{"formula": "cubic Ni4Cu3LaO12 (310) surface", "sg": "No. 204", "xc": "r2SCAN", "surface energy [J/m²]": 1.39}
{"formula": "orthorhombic RuTiCuO6", "sg": "No. 33", "xc": "r2SCAN", "density [g/cm³]": 5.61, "energy above competing phases [meV/atom]": 51, "cohesive energy [eV/atom]": 5.19}
{"formula": "rhombohedral Co3Fe4Si", "sg": "No. 166", "xc": "r2SCAN", "energy of formation [eV per atom]": -0.25}
{"formula": "cubic Ir6Ba4O19", "sg": "No. 197", "xc": "r2SCAN+rVV10", "volume [Å³ per atom]": 14.3}
{"formula": "cubic Ti3Cu3O8", "sg": "No. 212", "case": "neutral missing O atom (V_O)", "xc": "r2SCAN", "change of the net moment by a vacancy [μB]": 0.00}
{"formula": "rhombohedral ZrHf3RbN5", "sg": "No. 160", "xc": "r2SCAN", "shear modulus [GPa]": 102, "Young's modulus [GPa]": 256}
{"formula": "rhombohedral Mn4Co3O14", "sg": "No. 146", "xc": "r2SCAN+U+rVV10", "barrier to sliding [meV/Å²]": 1.93, "barrier to sliding, at the harder gap if there are two [meV/Å²]": 1.93}
{"formula": "hexagonal Pb3Zr5", "sg": "No. 193", "xc": "r2SCAN+rVV10", "bulk modulus [GPa]": 108}
{"formula": "orthorhombic Ga2TlN3", "sg": "No. 36", "xc": "r2SCAN", "energy of formation [eV per atom]": -0.13}
{"formula": "tetragonal W7Ti2N10", "sg": "No. 139", "case": "neutral missing N atom (V_N), N-rich regime", "xc": "r2SCAN", "defect formation energy [eV]": 2.37}
{"formula": "cubic Cu3SbTe4", "sg": "No. 215", "xc": "r2SCAN", "density [g/cm³]": 6.14, "energy above competing phases [meV/atom]": 15, "cohesive energy [eV/atom]": 3.00, "states at Fermi level [per eV per atom]": 0.31}
{"formula": "trigonal Al2Ru3Hf (11-20) surface", "sg": "No. 164", "xc": "r2SCAN", "adsorption energy of whole N2 in r2SCAN [eV]": -1.28}
{"formula": "BaLaScIrSiO3", "sg": "P4/nmm", "xc": "r2SCAN", "volume [Å³ per atom]": 16.6}
{"formula": "hexagonal Al3PtTa2", "sg": "No. 194", "xc": "r2SCAN", "spin polarisation of the current, negative for the minority spin [%]": 0.00, "lowest plasma frequency of any direction [eV]": 2.51, "highest plasma frequency of any direction [eV]": 3.90, "resistivity times mean free path [10⁻¹⁶ Ω m²]": 25.5, "resistivity times mean free path, along the best axis [10⁻¹⁶ Ω m²]": 16.1, "resistivity times mean free path, along the worst axis [10⁻¹⁶ Ω m²]": 36.0}
{"formula": "tetragonal In4CsAs3Se2", "sg": "No. 115", "xc": "r2SCAN+rVV10", "calculated least direct gap [eV]": 0.64}
{"formula": "orthorhombic Ti4FeGe3O16", "sg": "No. 47", "xc": "r2SCAN+U", "energy of formation [eV per atom]": -2.50}
{"formula": "tetragonal CsB3H", "sg": "No. 139", "xc": "PBEsol", "calculated least direct gap [eV]": 0.64}
{"formula": "HgBeTe2", "sg": "I-42d", "xc": "HSE06", "calculated least direct gap [eV]": 1.63, "calculated band gap with spin-orbit coupling [eV]": 1.37}
{"formula": "monoclinic Zn2CuNiMg2", "sg": "No. 12", "xc": "HSE06", "energy of formation [eV per atom]": -0.21}
{"formula": "hexagonal Pd7Ru", "sg": "No. 194", "xc": "r2SCAN", "volume [Å³ per atom]": 15.0}
{"formula": "rhombohedral SnInScZnO6", "sg": "No. 146", "xc": "G0W0 with spin-orbit coupling", "calculated band gap [eV]": 4.18}
{"formula": "cubic Rh6Bi4O19", "sg": "No. 197", "xc": "a learned potential, on a structure that the potential relaxed and DFT didn't", "volume by a learned potential, on a structure that it relaxed and DFT didn't [Å³ per atom]": 11.60, "formation energy by a learned potential, on a structure that it relaxed and DFT didn't [eV per atom]": -0.842, "energy above rivals by a learned potential, on a structure that it relaxed and DFT didn't [meV per atom]": 122}
{"formula": "monoclinic Al4Ga2AuCu5O12", "sg": "No. 10", "xc": "HSE06", "calculated least direct gap [eV]": 2.87}
{"formula": "monoclinic MnCuTeO6", "sg": "No. 5", "xc": "r2SCAN+U", "density [g/cm³]": 5.88, "energy above competing phases [meV/atom]": 21}
{"formula": "orthorhombic MoZnO2F4", "sg": "No. 31", "xc": "r2SCAN+rVV10", "net moment [μB per atom]": 0.00}
{"formula": "monoclinic Zn2Cu3Pd", "sg": "No. 12", "xc": "r2SCAN", "volume [Å³ per atom]": 12.7}
{"formula": "hexagonal Ti2AsTe", "sg": "No. 187", "xc": "r2SCAN", "shear modulus [GPa]": 53, "Young's modulus [GPa]": 131}
{"formula": "KTa6Si6N15", "sg": "P-62m", "xc": "r2SCAN", "remark": "the magnetic order is undecided", "largest atomic moment [μB]": 0.05, "magnetisation [T]": 0.04, "size of the spin polarisation at Fermi level [%]": 66}
{"formula": "tetragonal Cu4Si5O12", "sg": "No. 82", "xc": "HSE06", "net moment [μB per atom]": 0.00}
{"formula": "Ba2NbVC2N2", "sg": "Pmma", "xc": "r2SCAN", "bulk modulus [GPa]": 108}
{"formula": "AlNaSi2O6 jadeite", "measured": "volume 10.04 Å³/atom (222 K, diffraction)", "xc": "r2SCAN", "volume [Å³ per atom]": 10.1}
{"formula": "rhombohedral Sn2Ti3C2", "sg": "No. 166", "xc": "r2SCAN", "energy of formation [eV per atom]": -0.62}